1. RuFeCoSi (space group F-43m): GGA-PBEsol lowest q = 0 optical phonon frequency ν_opt (minus sign if imaginary) 235.7 1/cm
2. Al4AsSb3 (space group Cm), +1.5% equibiaxial strain in (010): GGA-PBEsol d_max from Al to its first coordination shell 2.728 Å, strain along the (010) plane normal -0.915 %
3. K3RbNa4Se4 (space group P-43m), keeping the K3RbNa4Te4 lattice: GGA-PBEsol average nearest-neighbor distance 3.343 Å, average of the 8 shortest interatomic distances from the Se site 3.360 Å
4. In3GaSe4 (space group I-42m): LDA V/N 24.5 Å^3/atom
5. TiVO4 (space group I-4m2), +1.5% equibiaxial strain in (110): GGA-PBE net magnetization 0.17 μB per atom
6. Ba2TaSnO6 (space group P4/mmm), +1.2% biaxial strain in the (100) plane: PET-OMat-S (machine-learned potential) energy difference ΔE with respect to the unstrained lattice 3.072 meV per atom, average in-plane normal stress (+ tensile, − compressive) 2.670 GPa
7. HfRuN2 (space group P-6m2): PW91 formation energy from the elements -0.23 eV/atom
8. AgBaF3 (space group Pm-3m): GGA-PBEsol V/N 18.1 Å^3/atom
9. Ti4NbN5 (space group C2/m), -2% uniaxial strain along [100]: GFN1-xTB (tight binding) V/N 8.5 Å^3/atom
10. Sr2HgOsO6 (space group Fm-3m): AM05 density of states within about 0.2 eV of the Fermi energy 0.440 states/eV per atom, spin polarisation of the electronic states near the Fermi level 93.97 %, maximum site-projected spin moment 1.168 μB
11. orthorhombic magnesium silicon nitride (space group Pna21): GGA-PBEsol d_max from Mg to its first coordination shell 2.123 Å
12. CaSrNF (space group R3m), -0.5% equibiaxial strain in (0001): vdW-DF-cx computed electronic band gap 1.90 eV
13. Sc4Ga3BN8 (space group Pm): HSE computed direct band gap 3.258 eV
14. cadmium germanium nitride (space group P3m1): MACE-MPA-0 (machine-learned potential) formation energy from the elements 0.24 eV/atom
15. SiC (space group P63/mmc): rSCAN (remark: doubtful: it includes the strain energy of another functional's geometry) energy per atom referenced to the R3m structure 856.0 meV per atom
16. Bi2TaS3 (space group P-3m1), external pressure of 1 GPa: LDA lattice constant a 4.253 Å, c-axis length 8.009 Å, crystal density 9.202 g/cc, average nearest-neighbor distance 2.753 Å, average of the 6 shortest interatomic distances from the Ta site 2.547 Å
17. B1 calcium sulfide: GW (G0W0 from LDA) computed direct band gap 5.078 eV [observed: smallest direct gap = 5.34 eV]
18. MgZnSi2O6 (space group R3), keeping the MgZnGe2O6 lattice: GGA-PBE computed electronic band gap 3.24 eV
19. Sb2Se3, sheet: PBEsol+D3 VBM depth below vacuum 5.11 eV
20. ScBiFe2O6 (space group R3), spin polarization neglected: r²SCAN computed electronic band gap 0.00 eV
21. rock-salt SnTe (space group Fm-3m), at 1.5 GPa: r²SCAN computed electronic band gap 0.00 eV [observed: SnTe (NaCl type, Fm-3m) at ambient pressure: band gap = 0.3 eV]
22. chromium arsenate (space group Cmcm): r²SCAN (remark: not the ground state) V/N 11.1 Å^3/atom
23. GeSi7 (space group Amm2), keeping the SnSi7 lattice: GFN1-xTB (tight binding) lowest q = 0 optical phonon frequency ν_opt (minus sign if imaginary) 81.66 1/cm
24. Nb3V3As2 (space group R32): SevenNet-l3i5 (machine-learned potential) modulus of rigidity (Hill average) 81.36 GPa, Hill-averaged Young's modulus 216.4 GPa, elastic stiffness c11 317.8 GPa, elastic stiffness c12 158.1 GPa, elastic stiffness c13 163.5 GPa, elastic stiffness c33 300.8 GPa